Compound  Symmetry  Case  expt.  Theory  Remark  Result
ZrSi5C6  P3m1  -  -  DFT-LDA  -  hole mass (harmonic mean over directions) 0.891 m_e
Bi5AsSe3Te3  P3m1  -  -  SevenNet-0+D3(BJ) (machine-learned potential)  without LO-TO splitting  top optical phonon 170 cm⁻¹
Ir2PtNiSi4  Pm  -1% biaxial strain in the (100) plane  -  AM05  -  density of states within about 0.2 eV of the Fermi level 0.242 states/eV per atom; energy relative to the unstrained cell 3.424 meV/atom; mean in-plane stress, positive in tension -3.955 GPa
α-VSr2O4  I4/mmm  +1.5% biaxial strain parallel to (110)  -  optB86b-vdW  -  density of states within about 0.2 eV of the Fermi level 0.323 states/eV per atom; spin polarisation near the Fermi level 82.90 %; largest spin moment on one atom 0.761 μB
orthorhombic chromium arsenate (CrAsO4)  Cmcm  -  -  SevenNet-0 (machine-learned potential)  not the ground state; without LO-TO splitting  top optical phonon 815 cm⁻¹
orthorhombic Ag2AuPd  Pmm2  -  -  GGA-PBEsol  -  bulk modulus 153 GPa
tetragonal RuTiCa2O6  P4/mmm  -  -  SevenNet-0 (machine-learned potential)  -  lowest optical phonon at the zone centre (negative if imaginary) -203.5 cm⁻¹
cubic SrTiO3  Pm-3m  started as Pm-3m  band gap 3.2 eV (bulk)  GW (G0W0 from LDA)  -  calculated band gap 3.38 eV
CrF2  P21/c  +2.25% uniaxial strain along [100], other dimensions held  -  LAK  -  mean electron mass 2.55 electron masses
SnGe2C3  Cc  Cc order  -  HSE06@PBE  -  calculated band gap 2.21 eV
rhombohedral ordered CdSe0.5Te0.5  R3m  -  -  r²SCAN  -  energy relative to the R-3m structure -138.4 meV/atom
AgGaV2O6  P4/mmm  -  -  rSCAN  doubtful: it includes the strain energy of another functional's geometry  energy of formation -1.75 eV per atom
CsAgF3 perovskite  I4/mcm  +3% biaxial strain in the (001) plane  -  MACE-MPA-0 (machine-learned potential)  -  energy relative to the unstrained cell 2.708 meV/atom; mean in-plane stress, positive in tension 0.666 GPa
orthorhombic ordered BaCd0.5Hg0.5Se2  Pmn21  -  -  GGA-PBEsol  -  volume 29.7 Å³ per atom
NbOBrI  -  sheet, +0.75% biaxial strain in its plane  -  PBE0@PBE  -  calculated band gap 2.33 eV
NaLi2H3  P-3m1  +2% uniaxial strain along [11-20]  -  GGA-PBE  -  calculated smallest direct gap 3.805 eV
chalcopyrite zinc tin arsenide  -  at a pressure of 1.5 GPa  ZnSnAs2 (I-42d) at ambient pressure: volume 25.04 Å³/atom (diffraction)  GGA-PBE  -  volume 25.6 Å³ per atom
alumotantite (aluminum tantalate)  -  -3% biaxial strain in (100), no Poisson relaxation  -  GGA-PBE  -  mean electron mass 0.88 electron masses
Ba2EuBr6  P42/mnm  -  -  PBE+U  -  net moment 0.78 μB per atom
orthorhombic iodine trifluoride (IF3)  Cmc21  -  -  PBE0  -  calculated band gap 4.08 eV
cubic ZrHfLaNaO6  F-43m  -  -  r²SCAN  -  density 6.366 g/cm³; mean distance to the nearest neighbour 2.212 Å; lattice constant a 8.196 Å; mean distance from the Zr site to its 6 nearest neighbours 2.060 Å
zinc-blende Si0.5Ge0.5  F-43m  under uniaxial strain of -1% in the [111] direction  Si0.5Ge0.5 (diamond-type random alloy, Fd-3m): highest zone-centre phonon 490 cm⁻¹ (film, 300 K, Raman scattering)  Tersoff (force field)  without LO-TO splitting  top optical phonon 454 cm⁻¹
L10 iron palladium  P4/mmm  at a pressure of 10 GPa  FePd (P4/mmm) at ambient pressure: ordered moment 3.01 μB (for Fe, extrapolated from room temperature to 0 K, by neutron diffraction)  GGA-PBEsol  -  density of states within about 0.2 eV of the Fermi level 0.584 states/eV per atom; mean Fermi velocity 4.969 10⁵ m/s; spin polarisation near the Fermi level -55.82 %; largest spin moment on one atom 2.878 μB
cubic Ag3Zn  Pm-3m  -  -  GGA-PBE  -  lowest optical phonon at the zone centre (negative if imaginary) 93.84 cm⁻¹